## PdAl4F15 (space group C2/c, no. 15)
r2SCAN results
bulk modulus B0: 51 GPa

## ZnAl (space group R-3m)
r2SCAN results
bulk modulus B0: 89 GPa

## EuSiN2 (space group P21/c, no. 14)
r2SCAN results
bulk modulus B0: 112 GPa

## ordered Ga1.5Al0.5O3 (space group Pna21, no. 33)
r2SCAN results
bulk modulus B0: 208 GPa

## bismutocolumbite (bismuth orthoniobate)
r2SCAN results
bulk modulus B0: 88 GPa

## copper(I) perrhenate (space group I-4, no. 82)
r2SCAN+U+rVV10 results
bulk modulus B0: 14 GPa
expt.: CuReO4 (I41cd): bulk modulus = 26 GPa (295 K, synchrotron X-ray diffraction in a diamond anvil cell with helium)

## La3Pd4Ge4 (space group Immm, no. 71)
r2SCAN+rVV10 results
bulk modulus B0: 105 GPa

## Ba6Sr4La2Cu3O6N6 (space group Fmmm, no. 69)
PBEsol results
bulk modulus B0: 75 GPa

## GeAs2O7 (space group Pnn2, no. 34)
r2SCAN+rVV10 results
bulk modulus B0: 88 GPa

## Ni2Ir3Zn3 (space group Cmmm, no. 65)
r2SCAN results
bulk modulus B0: 213 GPa

## Ti8Ta24CuHg7 (space group P4mm, no. 99)
r2SCAN results
bulk modulus B0: 155 GPa

## Cd2C2O3SI4 (space group P1, no. 1)
r2SCAN results
bulk modulus B0: 6 GPa

## HfV2N3 (space group Immm)
r2SCAN results
bulk modulus B0: 252 GPa

## ScZr2Cu2 (space group I4/mmm, no. 139)
PBEsol results
bulk modulus B0: 107 GPa

## LaAu3O6 (space group P-3m1, no. 164)
r2SCAN results
bulk modulus B0: 88 GPa

## CaY12Zr2TcO24 (space group R-3, no. 148)
r2SCAN results
bulk modulus B0: 148 GPa